DFT results

HSE06@PBE gives Cs2AgInCl6 double perovskite (Fm-3m) (-1% uniaxial strain along [111]) a calculated electronic band gap of 2.25 eV.

WC gives Sc2Nb2CN3 (R-3m) (-3% biaxial strain in the (0001) plane) a density of states N(E) averaged over approximately E$_F$ ± 0.2 eV of 0.382 states/eV per atom.

DFT-PBE predicts that InAl$_3$O$_6$ (R3, #146) (biaxially strained by +0.75% in the (10$\bar{1}$0) plane) has an E(ε) − E(0) of 1.127 meV per atom and a mean biaxial stress (tension positive) of 2.760 GPa.

PET-OMAD-S+D3(BJ) (machine-learned potential) predicts that Sc$_5$AlN$_6$ (C2/m, #12) has a formation enthalpy of -2.06 eV per atom.

BLYP gives ZrWO$_5$ (Pm, #6) ((001) biaxial strain, ε$_∥$ = +2%, ε$_⊥$ = 0) a calculated electronic band gap of 0.87 eV.

DFT-PBEsol gives CuCrSnS$_4$ (Imma, #74) (strained +3% in shear between [100] and [001]) a maximum site-projected spin moment of 2.516 Bohr magnetons, an E(ε) − E(0) of 2.615 meV per atom and a tangential stress of 1.520 GPa.

DFT-PBEsol gives InGaAlP$_3$ (Cm, #8) (-0.5% [010] uniaxial strain) (remark: doubtful) a conduction-band effective mass of 0.35 mₑ.

PET-OMat-S (machine-learned potential) gives Cs4GaVAs4 (I222) (-3.6% biaxial strain in the (010) plane) a mean atomic volume of 36.3 Å³/atom.

optB88-vdW gives Bi$_2$FeAlO$_6$ (P4/mmm, #123) (at 4.5 GPa) (remark: doubtful) a magnetization M of 0.15 μB per atom.

DFT-r2SCAN predicts that HfZr2N3 (P-3m1) has a density of states N(E) averaged over approximately E$_F$ ± 0.4 eV of 0.252 states/eV per atom.

DFT-r2SCAN predicts that B2 NiAl (Pm-3m) has an elastic tensor component C$_{44}$ of 134.8 GPa, a Voigt-Reuss-Hill Poisson ratio ν$_{VRH}$ of 0.294, a longitudinal acoustic velocity (polycrystalline average) of 6.888 km s⁻¹, a polycrystalline transverse sound velocity of 3.721 km s⁻¹ and a Debye temperature Θ$_D$ from the average sound velocity of 544.1 K. When NiAl (Pm-3m) is measured, the C44 is 112.1 GPa (B2) and the Poisson's ratio is 0.31 (single crystal, aggregate average of measured single-crystal constants).

revPBE gives B2 PdAl (Pm$\bar{3}$m, #221) (at 10 GPa) a mean atomic volume of 13.9 Å³/atom.

DFT-PBE predicts that BaSrIrO$_4$ (I4mm, #107) (strained +4.5% in shear between [100] and [001]) has a density of states N(E) averaged over approximately E$_F$ ± 0.2 eV of 0.533 states/eV per atom.

r2SCANh gives lithium aluminum ditelluride (R3m, #160) a calculated electronic band gap of 1.36 eV.

MS2 predicts that CaAgAs (P$\bar{6}$2m, #189) has a calculated electronic band gap of 0.00 eV.

DFT-r2SCAN predicts that BiVO4 (Cmmm) has an a-axis lattice constant of 6.979 Å, a b of 7.061 Å, a cell parameter along the c axis of 3.113 Å, a theoretical density of 7.013 g cm⁻³ and a mean nearest-neighbor separation of 1.944 Å. In the lab, BiVO4 (pucherite, Pbcn) shows a density of 6.57 g/cm³ (calculated from X-ray cell).